Calculated properties

Compound; Symmetry; Case; experiment; Theory; Remark; Result
MgTi5N6; C2/m; titanium-site bismuth (BiTi) (site 1 of 3), 1 in 15; -; r²SCAN; -; "length of lattice vector a 5.277 Å; cell parameter along the b axis 9.128 Å; c 5.267 Å; average distance from the impurity site to the 6 nearest atoms 2.292 Å; change in average atomic volume 4.676 %"
In4Ga2PAs5; C2; Ti substituting for In (next to 3 As and 1 P), 1 in 12; -; r²SCAN; -; "length of lattice vector a 5.882 Å; cell parameter along the b axis 17.92 Å; c 5.884 Å; average distance from the impurity site to the 4 nearest atoms 2.512 Å; change in average atomic volume -0.659 %"
NaPbIrH6; F-43m; iridium-site nickel (NiIr), 1 in 4; -; r²SCAN; -; "length of lattice vector a 7.395 Å; average distance from the impurity site to the 6 nearest atoms 1.557 Å; change in average atomic volume -1.446 %"
Ta4Pt; I4/m; platinum-site palladium (PdPt), 1 in 5; -; r²SCAN; -; "length of lattice vector a 7.142 Å; c 3.407 Å; average distance from the impurity site to the 14 nearest atoms 3.021 Å; change in average atomic volume 0.037 %"
Sn2InSbTe5; Cmc2_1; -; -; rVV10; -; "length of lattice vector a 4.421 Å; cell parameter along the b axis 19.75 Å; c 14.21 Å; calculated density 5.953 g/cm³; average distance from each atom to its closest neighbor 2.957 Å; average interlayer distance d 9.877 Å"
TlSnGaF6; P3; -; -; r²SCAN; -; "length of lattice vector a 5.688 Å; c 5.280 Å"
La4Pd2Ag5; P2/m; -; -; r²SCAN; -; "length of lattice vector a 7.503 Å; cell parameter along the b axis 3.978 Å; c 9.235 Å; calculated density 7.907 g/cm³; average distance from each atom to its closest neighbor 2.902 Å; interaxial angle β in the conventional cell 94.80 deg"
Pd2In; Pnma; palladium-site platinum (PtPd) (site 1 of 2), 1 in 16; -; r²SCAN; -; "length of lattice vector a 5.664 Å; cell parameter along the b axis 4.226 Å; c 8.285 Å; average distance from the impurity site to the 12 nearest atoms 2.874 Å; change in average atomic volume 0.058 %"
Ca4AuAg2In; R-3m; gold-site platinum (PtAu), 1 in 4; -; r²SCAN; -; "length of lattice vector a 5.230 Å; c 25.46 Å; average distance from the impurity site to the 8 nearest atoms 3.071 Å; change in average atomic volume -0.768 %"
D019 Ni3Sn; -; tin-site bismuth (BiSn), 1 in 6; -; r²SCAN; -; "length of lattice vector a 5.267 Å; c 4.228 Å; average distance from the impurity site to the 12 nearest atoms 2.669 Å; change in average atomic volume 1.325 %"
MoAl5; P6322; Be substituting for Al (site 1 of 3), 1 in 40; -; r²SCAN; -; "length of lattice vector a 4.860 Å; c 8.815 Å; average distance from the impurity site to the 12 nearest atoms 2.735 Å; change in average atomic volume -0.709 %"
ordered Zr0.5Ti1.5Ge; Fmm2; -; -; r²SCAN; -; "length of lattice vector a 5.304 Å; cell parameter along the b axis 5.305 Å; c 14.68 Å; calculated density 6.114 g/cm³; average distance from each atom to its closest neighbor 2.697 Å; mean Zr–neighbor distance (5 nearest neighbors) 2.736 Å"
wolframite-type magnesium molybdate; -; molybdenum-site scandium (ScMo), 1 in 4; -; HSE; -; "length of lattice vector a 4.687 Å; cell parameter along the b axis 5.756 Å; c 5.026 Å; average distance from the impurity site to the 4 nearest atoms 2.057 Å; change in average atomic volume 4.046 %"
Sn3Si13; Cm; -; -; GGA-PBEsol; -; "length of lattice vector a 6.895 Å; cell parameter along the b axis 3.981 Å; c 26.26 Å"
KZrTe2; R3m; tellurium-site bromine (BrTe) (site 2 of 2), 1 in 14; -; r²SCAN; -; "length of lattice vector a 4.154 Å; c 25.34 Å; change in average atomic volume -0.336 %"
NaNCO; R3m; nitrogen-site phosphorus (PN), 1 in 8; -; GGA-PBEsol; -; "length of lattice vector a 3.697 Å; c 15.21 Å; ⟨dNN⟩ at the dopant site 1.591 Å; change in average atomic volume 6.076 %"
In6PAs5; R3; arsenic-site oxygen (OAs) (site 2 of 3), 1 in 20; -; r²SCAN; -; "length of lattice vector a 7.378 Å; c 20.99 Å; average distance from the impurity site to the 4 nearest atoms 2.314 Å; change in average atomic volume -1.801 %"
ZrTa4C5; I4/mmm; -; -; r²SCAN; -; "length of lattice vector a 3.187 Å; c 22.53 Å"
Ta4Nb2C3; P3m1; -; -; r²SCAN; -; "length of lattice vector a 3.118 Å; c 14.87 Å"
SrAgCrSe3; P2_1/m; silver-site platinum (PtAg), 1 in 4; -; r²SCAN; -; "length of lattice vector a 7.778 Å; cell parameter along the b axis 3.940 Å; c 9.241 Å; average distance from the impurity site to the 8 nearest atoms 2.738 Å; change in average atomic volume -0.449 %"
Rb2CdF2Cl2; -; (100) slab, about 9 Å thick (on the ordered crystal's own axes); -; GGA-PBEsol; -; "length of lattice vector a 4.573 Å; cell parameter along the b axis 15.68 Å; average distance from each atom to its closest neighbor 2.481 Å; vertical height h between the lowest and highest atoms 7.254 Å"
HfZrCoAs; P2_1/m; -; -; r²SCAN; -; "length of lattice vector a 5.303 Å; cell parameter along the b axis 3.669 Å; c 7.546 Å; calculated density 9.682 g/cm³; average distance from each atom to its closest neighbor 2.527 Å; interaxial angle β in the conventional cell 109.5 deg"
Sc7CBr12; R3; -; a = 13.628, c = 9.203 Å; r²SCAN; -; "length of lattice vector a 13.76 Å; c 9.239 Å"
Sr2FeNbO6; P21/c; -; -; HSE; not the ground state; "length of lattice vector a 5.614 Å; cell parameter along the b axis 5.598 Å; c 9.699 Å; calculated density 5.612 g/cm³; average distance from each atom to its closest neighbor 2.094 Å; interaxial angle β in the conventional cell 125.4 deg"